Crystal  Space group  Case  Method  Remark  ω_max(Γ) [1/cm]  lab value
SnPb3Te4  R3m  -  PET-OMat-S (machine-learned potential)  without LO-TO splitting  80  Sn0.25Pb0.75Te (alloy, Fm-3m): highest zone-centre phonon 35.7 cm⁻¹ (film, 300 K, infrared reflectivity)
PbTe  -  isolated sheet, in the SnTe lattice  SevenNet-l3i5 (machine-learned potential)  without LO-TO splitting  115  -
AgCuAl2  Pmmm  in the AgCuIn2 lattice  GGA-PBEsol  without LO-TO splitting  207  -
Nb2GeSn  P-6m2  -  PET-MAD-S 1.6 (machine-learned potential)  without LO-TO splitting  308  -
Sn3Si7  R3m  -2.4% (0001) biaxial strain  GGA-PBEsol  without LO-TO splitting  475  -
La2CuTiS6  Fm-3m  -  MACE-MPA-0 (machine-learned potential)  without LO-TO splitting  423  -
CdZnS2  P3m1  -  PET-MAD-S 1.6 (machine-learned potential)  without LO-TO splitting  328  -
ZrGeO4  I-4m2  -  GGA-PBEsol  without LO-TO splitting  715  ZrGeO4 (I41/a): highest zone-centre phonon 802 cm⁻¹ (powder, Raman spectroscopy)